Simulation summary

- Nb2WAl3 (R-3m): HSE06 (remark: without LO-TO splitting) top optical phonon 562 cm⁻¹
- CsCl-type RuSi (Pm-3m), strained +2.25% in shear between [110] and [001]: PBEsol (remark: without LO-TO splitting) top optical phonon 267 cm⁻¹
- SrLa2AlN (P4/mmm): HSE06 (remark: without LO-TO splitting) top optical phonon 310 cm⁻¹
- 3R-InSe, under biaxial strain of -1.2% in the (0001) plane: r²SCAN+D3(BJ) (remark: without LO-TO splitting) top optical phonon 234 cm⁻¹ [expt.: unstrained InSe (gamma (layered), R3m): highest zone-centre phonon = 227 cm⁻¹ (Raman)]
- alpha-PbO2 (Pbcn): PBEsol (remark: without LO-TO splitting) top optical phonon 597 cm⁻¹ [expt.: PbO2 (P42/mnm): highest zone-centre phonon = 653 cm⁻¹ (Raman)]
- Co3GaAl2 (P4/mmm): HSE06 (remark: without LO-TO splitting) top optical phonon 435 cm⁻¹
- CdBi4Sb4Se (R3m), lattice parameters set to CdIn4Sb4Se values: SevenNet-l3i5 (machine-learned potential) (remark: without LO-TO splitting) top optical phonon 139 cm⁻¹
- orthorhombic AgAlO2, under biaxial strain of -2.4% in the (001) plane: r2SCAN (remark: without LO-TO splitting) top optical phonon 879 cm⁻¹ [expt.: unstrained AgAlO2 (3-layer polytype, R-3m): highest zone-centre phonon = 711 cm⁻¹ (powder, Raman)]
- Y2Si2S7 (C2/m): SevenNet-l3i5 (machine-learned potential) (remark: without LO-TO splitting) top optical phonon 545 cm⁻¹
- Ta2W3Ru2 (R-3m): PET-MAD-S 1.6 (machine-learned potential) (remark: without LO-TO splitting) top optical phonon 202 cm⁻¹
- Mg3AuAg2 (P4/mmm): HSE06 (remark: without LO-TO splitting) top optical phonon 253 cm⁻¹
- La2C2N4ClF (Pm): r2SCAN (remark: without LO-TO splitting) top optical phonon 2081 cm⁻¹
- Hf2SSeTe2 (P3m1): r²SCAN+D3(BJ) (remark: without LO-TO splitting) top optical phonon 296 cm⁻¹
- In2GaAs2P (Cm): PBEsol (remark: without LO-TO splitting) top optical phonon 340 cm⁻¹
- HfTiSnS6 (R3): rVV10 (remark: without LO-TO splitting) top optical phonon 323 cm⁻¹
- LaPd2In (R-3m): r2SCAN (remark: without LO-TO splitting) top optical phonon 170 cm⁻¹